DFT results

At the WC level, CsRbLa2O4 [P-6m2] (-1.5% biaxial strain in the (0001) plane) shows a theoretical electronic band gap of 3.00 eV. At the DFT-PBEsol level, SnPb3S3Se [R3m] shows a mean atomic volume of 25.8 Å^3/atom. At the PET-OMat-S (machine-learned potential) level, InGa$_2$AlAs$_4$ [Amm2] (-2% strain applied along the [100] axis) (remark: without LO-TO splitting) shows a maximum zone-center phonon frequency (no LO-TO splitting) of 339 1/cm. At the DFT-PBEsol level, LaCoBN [P4/nmm] (remark: doubtful: the average over energy may be far from the value at the Fermi level itself, and can even change the other way) shows an electronic DOS in a window of about ±0.2 eV centered on the Fermi energy of 0.289 states/eV per atom. At the SCAN level, HfRh2Cu [P4/mmm] (remark: doubtful: it includes the strain energy of another functional's geometry) shows a heat of formation of -0.73 eV atom⁻¹. At the PET-OMAD-S (machine-learned potential) level, Ni$_2$Ga$_2$Al [P-3m1] ((0001)-plane biaxial strain: +1%) shows a mean atomic volume of 13.7 Å^3/atom. In experiments on BeO (P63mc), the band gap is 10.6 eV (wurtzite). At the HISS level, bromellite (BeO) shows a theoretical minimum direct energy gap of 10.85 eV. According to DFT-r2SCAN, Li5AgCu4 [Cmmm] (-1.5% uniaxial strain along [100]) has an electronic DOS in a window of about ±0.2 eV centered on the Fermi energy of 0.293 states/eV per atom, an E$_{strained}$ − E$_{unstrained}$ of 0.750 meV/atom and a uniaxial stress σ (positive in tension) of -1.117 GPa. According to DFT-HSE06, Ru$_2$CuAl$_3$ [P3m1] has a theoretical electronic band gap of 0.00 eV. At the PET-MAD-S 1.6+D3(BJ) (machine-learned potential) level, Ga3Al4N7 [R3m] shows a min. optical phonon freq. at Γ (imag. as negative) of 78.89 1/cm, an isotropic average of the lattice thermal conductivity tensor at room temperature of 120.7 W/(m K), a lattice contribution to the thermal conductivity normal to the c axis at room temperature of 146.7 W/(m K), a lattice thermal conductivity in the c direction at room temperature of 68.76 W/(m K) and an average lattice thermal conductivity of the isotopically pure crystal at room temperature of 129.9 W/(m K). At the DFT-r2SCAN level, ordered Mg$_{0.5}$Zn$_{0.5}$O [Cm] shows a mean O–neighbor distance (4 nearest neighbors) of 1.972 angstrom. At the PET-MAD-S 1.6+D3(BJ) (machine-learned potential) level, Sr$_2$YAgF$_8$ [I4/mmm] shows a min. optical phonon freq. at Γ (imag. as negative) of 87.06 1/cm. According to DFT-PBEsol, TiTa2W [P4/mmm] has a θ$_D$^el of 240.2 K. According to optB88-vdW, Pt$_3$S$_2$Se$_4$ [P3m1] (remark: without LO-TO splitting) has a maximum zone-center phonon frequency (no LO-TO splitting) of 305 1/cm. According to DFT-HSE06, CrNi3Zn2 [P4/mmm] (on the lattice of MoNi3Zn2) has a min. optical phonon freq. at Γ (imag. as negative) of 98.09 1/cm. At the PET-OMAD-S (machine-learned potential) level, TiNbWAl$_9$ [Fmm2] shows an isotropic shear modulus μ (Hill approximation) of 86.58 GPa, an E$_{Hill}$ of 210.5 GPa, a Hill-averaged Poisson ratio of 0.216, a longitudinal acoustic velocity (polycrystalline average) of 6.812 km s⁻¹, a transverse elastic wave velocity in the polycrystal of 4.100 km s⁻¹ and a θ$_D$^el of 544.4 K. According to r²SCAN+D3(BJ), Sc$_2$GeTe$_4$ [R-3m] has a D$_{calc}$ of 5.161 g cm⁻³, a nearest-neighbor distance averaged over all atoms of 2.797 angstrom, a cell length a of 3.913 angstrom, a lattice parameter c of 48.99 angstrom and a mean Te-site bond distance (CN = 3) of 2.799 angstrom. According to DFT-PBEsol, Na$_2$CdSnTe$_4$ [I-4] has an electron band mass of 0.21 m_0. At the DFT-PBEsol level, Ca$_2$SiSe$_5$ [Cm] (remark: doubtful: the gap is so narrow that the bands may be inverted) shows an orientationally averaged effective hole mass (harmonic average) of 0.551 m_0. According to PET-OMat-S (machine-learned potential), NbNi [P4/mmm] has a B$_0$ of 178 GPa. According to DFT-HSE06, SrVF$_6$ [R-3m] (+2% biaxial strain parallel to (11-20), zero out-of-plane strain) (remark: doubtful: the cells may differ in a second way, such as a distortion that only some of them made, so their differences needn't come from the stated change) has a theoretical electronic band gap of 3.30 eV. At the DFT-PBEsol level, Sc$_3$In$_2$AlN$_6$ [Amm2] shows a min. optical phonon freq. at Γ (imag. as negative) of -136.2 1/cm. At the DFT (LDA) level, KSrHgSb [F-43m] shows an electron band mass of 0.22 m_0. According to DFT-PBEsol, AuIn$_4$AlTe$_8$ [P-42m] (using the AgIn$_4$AlTe$_8$ cell parameters) has a theoretical electronic band gap of 0.30 eV. At the DD-r²SCANH level, YSI [Pmmn] shows a theoretical minimum direct energy gap of 4.512 eV. At the r²SCAN+D3(BJ)-ATM level, spinel CdIn2O4 [Fd-3m] shows a theoretical minimum direct energy gap of 1.633 eV. At the DFT-r2SCAN level, Mg$_2$ZnCdPt$_2$O$_8$ [Imm2] shows a heat of formation of -1.58 eV atom⁻¹. At the DFT-HSE06 level, scheelite-type ZrGeO$_4$ (+1.6% biaxial strain parallel to (100), zero out-of-plane strain) shows a nearest-neighbor distance averaged over all atoms of 1.840 angstrom, a minimum distance from O to its nearest neighbors of 1.779 angstrom and a longest O bond length in the first coordination shell of 1.780 angstrom. According to DFT-r2SCAN, BeZnCd$_4$S$_6$ [Cm] has an ε(0) of 8.9. According to PET-OMat-S (machine-learned potential), LaRuCuB2 [I-4m2] has a min. optical phonon freq. at Γ (imag. as negative) of 102.1 1/cm. According to PET-MAD-S 1.6 (machine-learned potential), La$_2$PbSnO$_6$ [R-3] has a B$_0$ of 91 GPa. Experiment gives LuF3 (Pnma) a density of 8.3 g/cm³. At the DFT-r2SCAN level, LuF$_3$ [Pm-3m] (starting from the R-3c structure) shows a D$_{calc}$ of 4.964 g cm⁻³, a nearest-neighbor distance averaged over all atoms of 2.133 angstrom, a cell length a of 4.265 angstrom and a smallest separation between any lutetium atom and another atom of 2.133 angstrom.